LuGdO3 [Pnma] | DFT-PBEsol | largest spin moment on one atom 6.847 μB
rhombohedral TaBiBa2O6, chromium-for-tantalum substitution, 1 in 4 | hybrid DFT (HSE06) (remark: doubtful) | calculated widest gap near the Fermi level 0.917 eV; vs measured: TaBiBa2O6 (R-3): band gap = 3.2 eV (film, 40 nm, optical absorption)
B2 RuSc | DFT (r2SCAN) | lattice constant a 3.199 Å; vs measured: a = 3.203 Å (CsCl type)
Pd3NiCo2Ti6 [Cmmm] | WC (remark: doubtful: it includes the strain energy of another functional's geometry) | formation energy -0.47 eV per atom
GaAs [P4_2/mnm] | DFT (r2SCAN) | volume 24.0 Å³ per atom; vs measured: GaAs (F-43m): volume = 22.59 Å³/atom (diffraction)
Co4FeHf [F-43m] | DFT-PBEsol | density of states within about 0.4 eV of the Fermi level 1.218 states/eV per atom | spin polarisation near the Fermi level -60.51 % | largest spin moment on one atom 2.763 μB
SnNb [Cmcm], (001) surface plane, 11.1 Å film | DFT (r2SCAN) | mean distance to the nearest neighbour 2.756 Å | distance between the film's outermost nuclei 8.962 Å | shortest distance between two atoms 2.712 Å
PdTa2C [R-3m], neutral tantalum monovacancy, 28-atom cell | DFT (r2SCAN) | density of states within about 0.4 eV of the Fermi level 0.495 states/eV per atom
Sn3Ge2Si [I-4m2], (100) surface, 8.6 Å film, hydrogen-capped | HSEsol | ionization energy 4.83 eV
IrCu3Al6 [P3m1], (11-20) surface, 6.2 Å film | DFT (r2SCAN) | mean distance to the nearest neighbour 2.460 Å | distance between the film's outermost nuclei 4.289 Å | shortest distance between two atoms 2.395 Å
CuCs2Fr2Br3 [Cmmm] | hybrid DFT (HSE06) | electron effective mass 0.53 electron masses
Cu4Y3Si2 [C2/m], neutral yttrium monovacancy (site 2 of 2), 27-atom cell | r2SCAN+D3(BJ)-ATM+SOC | density of states within about 0.4 eV of the Fermi level 0.464 states/eV per atom
Cu3NiPt2 [C2/m], (100) surface plane, 3.9 Å film | DFT-PBEsol | calculated band gap 0.00 eV
ZrTaMo2S8 [P-6m2], neutral S vacancy (site 3 of 4), 36-atom cell | r2SCAN+rVV10 (remark: doubtful: the cells may differ in a second way, such as a distortion that only some of them made, so their differences needn't come from the stated change) | largest shift of a host atom 0.209 Å
Ga [Cmcm], (010) surface plane, 16.0 Å film | DFT (r2SCAN) | surface energy 0.72 J/m²; vs measured: Ga (Cmce): mean surface energy = 0.77 J/m² (293 K)
GaLa2Si5 [Amm2] | DFT (r2SCAN) | formation energy -0.44 eV per atom
MgIrNiGa [F-43m], Ca substituting for Mg, 25% Ca | DFT (r2SCAN) | density of states within about 0.4 eV of the Fermi level 0.392 states/eV per atom
ordered WHf0.5Ti0.5SiGe3 [C2] | hybrid DFT (HSE06) | density of states within about 0.4 eV of the Fermi level 0.244 states/eV per atom
ordered GaTe0.5Se0.5 [P-1], cadmium-for-gallium substitution (site 3 of 4), 1 in 16 | r2SCAN+D3(BJ) (remark: doubtful: the moment doesn't fit the electron count, so bands are partly filled on this k-mesh) | net spin moment of the cell 0.556 μB | largest spin moment on one atom 0.037 μB
W2OF8 [C2/m], niobium-for-tungsten substitution, 1 in 6 | PET-OMAD-S (machine-learned potential) (remark: doubtful: it includes the strain energy of another functional's geometry) | substitution energy -3.09 eV
CdClI [P2_1/m], two-dimensional crystal, 1 layer | r2SCAN+D3(BJ)+SOC | calculated smallest direct gap 3.314 eV
Sn2Pd2La [C2/m], (010) surface plane, 3.4 Å film | DFT (r2SCAN) | surface energy 1.30 J/m²
Rh4Cr [I4/m] | DFT-PBEsol | lowest optical phonon at the zone centre (negative if imaginary) 164.6 cm⁻¹
Heusler InCo2Fe [Fm-3m] | PBEsol+DMFT | calculated band gap 0.00 eV
HfMnF6 [Fm-3m], yttrium-for-hafnium substitution, 1 in 4 | r2SCAN-L (remark: doubtful: the cell's symmetry or starting geometry may have kept it from a lower structure) | calculated gap between filled and empty levels 0.000 eV
InAl2B2As5 [Cm] | BEEF-vdW (remark: doubtful: it includes the strain energy of another functional's geometry) | formation energy -0.04 eV per atom
WTiP2 [P-3m1], neutral titanium on the tungsten site, 36-atom cell, from the pure elements | DFT-PBEsol | formation energy -1.34 eV
Cr2CuSe4 [Fd-3m] | DFT-PBEsol | formation energy -0.45 eV per atom
CrNb [Pm-3m], (110) surface plane, 4.3 Å film | r2SCAN+rVV10 | magnetic moment 1.00 μB per atom
Al3CuZr3Ge2 [P-62m], neutral germanium monovacancy, 27-atom cell, from the pure elements | SevenNet-0 (machine-learned potential) | formation energy 1.50 eV
Cu2LaMg [P6_3/mmc], (10-10) surface plane, 4.0 Å film | DFT (r2SCAN) | surface energy 1.29 J/m²
RuNb2 [P-3m1], neutral niobium monovacancy (next to 3 Nb and 5 Ru), 54-atom cell, Ru-rich | hybrid DFT (HSE06) (remark: doubtful: it includes the strain energy of another functional's geometry) | formation energy 3.37 eV